At the DFT (LDA) level, orpiment (As₂S₃) (P2₁/c) shows a calculated widest band gap in the vicinity of the Fermi level of 1.702 eV and a calculated highest occupied to lowest unoccupied eigenvalue gap of 1.702 eV. Measurements on it find a band gap of 2.6 eV (orpiment, approximate).

According to r2SCANh, Ge₉Si₅ (Cm) has a calculated widest band gap in the vicinity of the Fermi level of 1.160 eV and a calculated highest occupied to lowest unoccupied eigenvalue gap of 1.160 eV.

According to DFT-HSE06, NbTaAl₂O₈ (C2) has a calculated widest band gap in the vicinity of the Fermi level of 4.394 eV and a calculated highest occupied to lowest unoccupied eigenvalue gap of 4.394 eV.

According to SCAN0, a Cs atom occupying a K lattice site (site 1 of 2) in SnBaK₂I₆ (R3) (1 in 6) has a calculated widest band gap in the vicinity of the Fermi level of 4.455 eV and a calculated highest occupied to lowest unoccupied eigenvalue gap of 4.455 eV.

According to r2SCAN+rVV10, ordered W₀.₅Mo₀.₅Te₂ (P-6m2) has a calculated widest band gap in the vicinity of the Fermi level of 0.910 eV and a calculated highest occupied to lowest unoccupied eigenvalue gap of 0.910 eV.

At the DFT-HSE06 level, the neutral Ga vacancy (site 1 of 3) in Ga₇P₆As (R3) (28-atom cell) shows a calculated widest band gap in the vicinity of the Fermi level of 1.423 eV, a calculated highest occupied to lowest unoccupied eigenvalue gap of 0.313 eV, a total spin magnetic moment of the cell of 3 μB and a highest spin magnetic moment among all atomic sites of 0.368 μB.

According to rev-vdW-DF2, SiO₂ (P2₁2₁2₁) has a calculated widest band gap in the vicinity of the Fermi level of 5.457 eV and a calculated highest occupied to lowest unoccupied eigenvalue gap of 5.457 eV. Measurements on SiO2 (phase not stated) find a band gap of 8.95 eV.

According to B3LYP, Sn₃Nb₂S₆Se₄ (P1) has a calculated widest band gap in the vicinity of the Fermi level of 0.808 eV and a calculated highest occupied to lowest unoccupied eigenvalue gap of 0.808 eV.

At the DFT-HSE06 level, a neutral P vacancy (site 3 of 5) in In7GaP5As3 (P3m1) (48-atom cell) shows a calculated widest band gap in the vicinity of the Fermi level of 0.296 eV, a calculated highest occupied to lowest unoccupied eigenvalue gap of 0.000 eV and a highest spin magnetic moment among all atomic sites of 0.110 μB.

At the DFT-HSE06 level, a neutral F vacancy in SrZn2F6 (P-31m) (27-atom cell) shows a calculated widest band gap in the vicinity of the Fermi level of 4.065 eV, a calculated highest occupied to lowest unoccupied eigenvalue gap of 1.363 eV, a total spin magnetic moment of the cell of 1 μB and a highest spin magnetic moment among all atomic sites of 0.081 μB.

At the DFT-HSE06 level, In₈PCAs₆ (Amm2) (far pair) shows a calculated widest band gap in the vicinity of the Fermi level of 0.395 eV and a calculated highest occupied to lowest unoccupied eigenvalue gap of 0.000 eV.

At the DFT-PBEsol level, a Ga atom occupying a Ge lattice site in Al₂SrGe₂O₈ (P-3) (12.5% Ga) shows a calculated widest band gap in the vicinity of the Fermi level of 3.284 eV and a calculated highest occupied to lowest unoccupied eigenvalue gap of 0.523 eV.

According to DFT-HSE06, Ga₇InP₂As₆ (Cmm2) has a calculated widest band gap in the vicinity of the Fermi level of 1.455 eV and a calculated highest occupied to lowest unoccupied eigenvalue gap of 1.455 eV.

At the r2SCAN+rVV10 level, SnGeO2 (P4/nmm) shows a calculated widest band gap in the vicinity of the Fermi level of 0.884 eV and a calculated highest occupied to lowest unoccupied eigenvalue gap of 0.884 eV.

At the DFT-HSE06 level, CoRb₅TeO₂ (P4/mmm) (remark: doubtful) shows a calculated widest band gap in the vicinity of the Fermi level of 1.869 eV.

At the DFT-HSE06 level, the neutral Si vacancy in Ba₃SiO (Pnma) (40-atom cell) shows a calculated widest band gap in the vicinity of the Fermi level of 0.571 eV and a calculated highest occupied to lowest unoccupied eigenvalue gap of 0.000 eV. In the lab, undoped Ba3SiO (orthorhombic inverse perovskite, Pnma) shows a band gap of 0.62 eV (ceramic, 300 K, diffuse reflectance).

According to DFT (LDA), zinc-blende BeSe (F-43m) has a calculated widest band gap in the vicinity of the Fermi level of 2.482 eV and a calculated highest occupied to lowest unoccupied eigenvalue gap of 2.482 eV. In experiments on it, the band gap is 4.0 eV.

At the HSEsol level, La3MnGaS7 (P63) (remark: not the ground state) shows a calculated widest band gap in the vicinity of the Fermi level of 2.609 eV, a calculated highest occupied to lowest unoccupied eigenvalue gap of 2.609 eV and a highest spin magnetic moment among all atomic sites of 4.482 μB.

At the DFT-r2SCAN level, a Sn atom occupying a Sb lattice site (next to 3 Al and 1 In) in Al₃GaInSb₅ (Cm) (10% Sn) shows a calculated widest band gap in the vicinity of the Fermi level of 0.787 eV and a calculated highest occupied to lowest unoccupied eigenvalue gap of 0.000 eV.

According to HSEsol, Cd substituting for Zn in BaLa2ZnO5 (I4/mcm) (1 in 4) has a calculated widest band gap in the vicinity of the Fermi level of 4.431 eV and a calculated highest occupied to lowest unoccupied eigenvalue gap of 4.431 eV. When BaLa2ZnO5 (I4/mcm) is measured, the optical gap is 4.7 eV (roughly, from a Tauc plot for an indirect gap, at an unstated temperature, by diffuse reflectance, on a powder).

According to HSE06+D3(BJ), an I atom occupying a Te lattice site in Ga₃InTeSe₃ (P3m1) (1 in 4) has a calculated widest band gap in the vicinity of the Fermi level of 1.120 eV and a calculated highest occupied to lowest unoccupied eigenvalue gap of 0.000 eV.

According to DD-r2SCANH, Bi substituting for Se (site 3 of 3) in Cd5ZnS3Se3 (R3) (1 in 12) (remark: doubtful) has a calculated widest band gap in the vicinity of the Fermi level of 0.939 eV and a calculated highest occupied to lowest unoccupied eigenvalue gap of 0.939 eV.

At the DFT-HSE06 level, a Bi atom occupying a Se lattice site in Al₂CuAsSe₂ (I-4m2) (1 in 10) (remark: doubtful) shows a calculated widest band gap in the vicinity of the Fermi level of 0.761 eV.

According to DFT-HSE06, a N atom occupying an O lattice site in a sheet of TlMoOCl₄ (1 in 4) has a calculated widest band gap in the vicinity of the Fermi level of 1.590 eV, a calculated highest occupied to lowest unoccupied eigenvalue gap of 1.590 eV, a total spin magnetic moment of the cell of 3 μB and a highest spin magnetic moment among all atomic sites of 0.478 μB.

At the r2SCAN+D4 level, a Cl atom occupying a Te lattice site in skippenite (Bi₂Se₂Te) (25% Cl) shows a calculated widest band gap in the vicinity of the Fermi level of 0.638 eV and a calculated highest occupied to lowest unoccupied eigenvalue gap of 0.000 eV. In experiments on undoped Bi2Se2Te (alloy, R-3m), the band gap is 0.25 eV (ARPES at 10-80 K).

At the HSE12 level, a Te atom occupying a S lattice site in Na₂K₂SSe (P4mm) (1 in 4) shows a calculated widest band gap in the vicinity of the Fermi level of 3.307 eV and a calculated highest occupied to lowest unoccupied eigenvalue gap of 3.307 eV.

At the DFT-r2SCAN level, N substituting for O (site 6 of 8) in MgCd2ZnO4 (Cm) (6.25% N) shows a calculated widest band gap in the vicinity of the Fermi level of 0.776 eV and a calculated highest occupied to lowest unoccupied eigenvalue gap of 0.776 eV.

At the DFT-HSE06 level, a Na atom occupying a Rb lattice site (8-fold site) in MgRb₃H₅ (I4/mcm) (1 in 12) shows a calculated widest band gap in the vicinity of the Fermi level of 3.994 eV and a calculated highest occupied to lowest unoccupied eigenvalue gap of 3.994 eV.

At the AK13 level, Ge substituting for As in K2NaInAs2 (C2/c) (1 in 8) shows a calculated widest band gap in the vicinity of the Fermi level of 1.813 eV and a calculated highest occupied to lowest unoccupied eigenvalue gap of 1.813 eV.

At the DFT-HSE06 level, a neutral Tl-on-Na antisite defect (site 2 of 2) in TlAgNa₂F₆ (R3) (30-atom cell) (remark: doubtful) shows a calculated widest band gap in the vicinity of the Fermi level of 3.152 eV.

According to DFT-HSE06, the neutral O vacancy (1-fold site) in V₂ZnO₆ (Amm2) (36-atom cell) has a calculated widest band gap in the vicinity of the Fermi level of 1.746 eV, a calculated highest occupied to lowest unoccupied eigenvalue gap of 1.074 eV, a total spin magnetic moment of the cell of 2 μB and a highest spin magnetic moment among all atomic sites of 1.134 μB. Experimentally, undoped V2ZnO6 (C2/m) has a band gap of 2.09 eV (powder, diffuse reflectance).

At the DFT-HSE06 level, neutral Ar in an interstitial position in RbCl₂ (I4/mmm) (30-atom cell) shows a calculated widest band gap in the vicinity of the Fermi level of 3.558 eV and a calculated highest occupied to lowest unoccupied eigenvalue gap of 3.558 eV.